{"compound": "Ba2WMoO8", "space_group": "I-4", "system": "N substituting for O (next to 1 W), 1 in 16", "method": "HSE06", "lattice constant a [Å]": 5.654, "lattice constant c [Å]": 12.81, "mean distance from the doped site to its nearest neighbour [Å]": 1.858, "change in volume per atom [%]": 0.834}
{"compound": "CaAg₂C₂O₆", "space_group": "#148", "system": "silver-site sodium (NaAg), 1 out of 8", "method": "r2SCAN", "lattice constant a [Å]": 5.183, "lattice constant c [Å]": 17.70, "mean distance from the doped site to its 3 nearest neighbours [Å]": 2.371, "change in volume per atom [%]": -0.527}
{"compound": "GeSi7", "space_group": "R-3m", "system": "Sb substituting for Si (next to 6 Si), 1 in 28", "method": "r2SCAN", "lattice constant a [Å]": 4.899, "lattice constant c [Å]": 25.48, "mean distance from the doped site to its 6 nearest neighbours [Å]": 2.687, "change in volume per atom [%]": 2.399}
{"compound": "SrTiVO₅ (strontium titanium vanadium oxide)", "space_group": "#15", "method": "r2SCAN", "lattice constant a [Å]": 6.719, "lattice constant b [Å]": 9.226, "lattice constant c [Å]": 7.217}
{"compound": "Ca4AuZn", "space_group": "P4/mmm", "method": "r2SCAN", "lattice constant a [Å]": 3.678, "lattice constant c [Å]": 13.27}
{"compound": "intermetallic GdNiGa₄", "space_group": "#11", "method": "PBEsol", "lattice constant a [Å]": 4.068, "lattice constant b [Å]": 6.462, "lattice constant c [Å]": 7.856}
{"compound": "intermetallic Ir₄Ni", "space_group": "#12", "system": "iridium-site manganese (MnIr), 1 out of 24", "method": "PBEsol", "lattice constant a [Å]": 8.434, "lattice constant b [Å]": 3.759, "lattice constant c [Å]": 5.960, "mean distance from the doped site to its 12 nearest neighbours [Å]": 2.640, "change in volume per atom [%]": -0.571}
{"compound": "copper chromium disulfide (CuCrS₂)", "space_group": "#160", "measured": "a = 3.48, c = 18.689 Å (layered rhombohedral, ordered, hexagonal setting, powder X-ray diffraction)", "method": "PBEsol", "lattice constant a [Å]": 3.462, "lattice constant c [Å]": 18.12, "density [g/cm³]": 4.756, "mean distance to the nearest neighbour [Å]": 2.259, "shortest distance between two atoms [Å]": 2.179}
{"compound": "intermetallic PtCoNi₆", "space_group": "#25", "method": "r2SCAN", "lattice constant a [Å]": 4.096, "lattice constant b [Å]": 5.044, "lattice constant c [Å]": 4.354, "density [g/cm³]": 11.19, "mean distance to the nearest neighbour [Å]": 2.461, "mean distance from Co to its 12 nearest neighbours [Å]": 2.499}
{"compound": "rock-salt CrN", "space_group": "Fm-3m", "measured": "a = 4.148 Å (rock salt (B1), powder, varies with formation temperature, X-ray diffraction), density = 6.14 g/cm³ (fcc)", "method": "PBEsol", "remark": "not the ground state", "lattice constant a [Å]": 4.053, "density [g/cm³]": 6.583, "mean distance to the nearest neighbour [Å]": 2.027, "shortest distance between two atoms [Å]": 2.027}
{"compound": "HfTiN₂ (hafnium titanium nitride)", "space_group": "#12", "method": "r2SCAN", "lattice constant a [Å]": 10.33, "lattice constant b [Å]": 3.113, "lattice constant c [Å]": 8.790, "density [g/cm³]": 9.935, "mean distance to the nearest neighbour [Å]": 2.136, "β of the conventional cell [°]": 115.5}
{"compound": "La₃NPSb", "space_group": "#11", "method": "PBEsol", "lattice constant a [Å]": 8.867, "lattice constant b [Å]": 4.294, "lattice constant c [Å]": 9.473}
{"compound": "Sr3CaAg4", "space_group": "P4/mmm", "method": "r2SCAN", "lattice constant a [Å]": 5.449, "lattice constant c [Å]": 7.678}
{"compound": "intermetallic Mn₂CoNi₅", "space_group": "#123", "method": "r2SCAN", "lattice constant a [Å]": 3.585, "lattice constant c [Å]": 7.028}
{"compound": "InGaP₂ (indium gallium phosphide)", "space_group": "#115", "method": "r2SCAN", "lattice constant a [Å]": 4.004, "lattice constant c [Å]": 22.86}
{"compound": "Cr₄GeC₂As", "space_group": "#187", "method": "PBEsol", "lattice constant a [Å]": 2.934, "lattice constant c [Å]": 11.66, "density [g/cm³]": 7.248, "mean distance to the nearest neighbour [Å]": 2.115, "shortest distance between two atoms [Å]": 1.965}